Formula & Space group & System & Functional & Remark & Result & expt. \\
\hline
In$_{3}$Cu$_{2}$Co$_{2}$Sb$_{3}$ & P3m1 & ruthenium atom occupying a cobalt lattice site (next to 1 Cu, 1 In and 6 Sb), substitution level 1/6 & BLYP & - & D(E) averaged from about 0.4 eV below to about 0.4 eV above E$_{F}$ 0.500 states/eV per atom & - \\
(10$\bar{1}$0)-oriented Sr$_{6}$PtBi$_{2}$ surface & P$\bar{6}$2m & film 15.2 angstroms in thickness & PET-OMat-S (machine-learned potential) & - & surface energy σ 0.34 J/m² & - \\
PdCu & R$\bar{3}$m & - & HSE06 & - & computed electronic band gap 0.00 eV & PdCu (Pm-3m): band gap 0 eV (metallic, no gap) \\
(11$\bar{2}$0)-oriented Ag$_{2}$GaAl$_{4}$ surface & R$\bar{3}$m & film 4.5 angstroms in thickness & r²SCAN & - & surface energy σ 0.91 J/m² & - \\
ZrZnInAl & Pmmm & lead atom occupying an indium lattice site, substitution level 1/8 & MACE-MPA-0 (machine-learned potential) & - & substitution energy E$_{sub}$ 0.80 eV & - \\
Ru$_{2}$CoNi$_{2}$Al$_{3}$ & R3m & neutral cobalt vacancy, 32-atom supercell, referenced to the pure elements & MACE-MPA-0 (machine-learned potential) & - & E$_{f}$ 1.05 eV & - \\
MnAu$_{5}$In & P4/mmm & - & r²SCAN & - & unit cell dimension a 3.986 Å; c 8.403 Å & - \\
L21 NbRu$_{2}$Al & - & palladium atom occupying an aluminum lattice site, substitution level 1/8 & BEEF-vdW & - & D(E) averaged from about 0.4 eV below to about 0.4 eV above E$_{F}$ 0.427 states/eV per atom & - \\
(11$\bar{2}$0)-oriented LaMnSbO$_{6}$ surface & P312 & film 10.2 angstroms in thickness & r²SCAN & - & surface energy σ 1.38 J/m² & - \\
Pt4Pd3 & Immm & (010) surface, 5.9 Å film & HSE06 & doubtful: it includes the strain energy of another functional's geometry & surface energy σ 1.83 J/m² & - \\
(001)-oriented ZrCuGe surface & Pnma & film 11.0 angstroms in thickness & GGA-PBEsol & - & surface energy σ 2.28 J/m² & - \\
(11$\bar{2}$0)-oriented ordered InP$_{0.5}$As$_{0.5}$ surface & P$\bar{6}$m2 & film 3.9 angstroms in thickness & PBEsol+D3(BJ) & - & WF 5.41 eV & - \\
Sc$_{2}$Zn$_{2}$O$_{5}$ & P$\bar{3}$m1 & neutral zinc vacancy, 36-atom simulation cell & DD-RSH-CAM & - & computed maximum bandgap in the neighbourhood of the Fermi energy 3.249 eV; cell spin magnetic moment 2 Bohr magnetons; max. atomic spin moment m$_{s}$ 0.547 Bohr magnetons & - \\
(11$\bar{2}$0)-oriented FeCo$_{3}$Pd$_{2}$ surface & P3m1 & film 7.8 angstroms in thickness & vdW-DF2 & - & D(E) averaged from about 0.2 eV below to about 0.2 eV above E$_{F}$ 0.969 states/eV per atom; spin polarisation of the electronic states near the Fermi level -66.58 %; max. atomic spin moment m$_{s}$ 2.882 Bohr magnetons & - \\
FePtCu$_{2}$ & P4mm & - & GGA-PBEsol & - & longitudinal sound speed in the polycrystalline material 4.853 km/s; polycrystalline transverse sound velocity 2.494 km/s; θ$_{D}$ from elastic constants 359.4 K & - \\
MgCdHg2Se4 & P-1 & - & PET-OMat-S (machine-learned potential) & doubtful: it relaxed to a cell whose proportions differ from the given one's by over 8% & bulk modulus K 11 GPa & - \\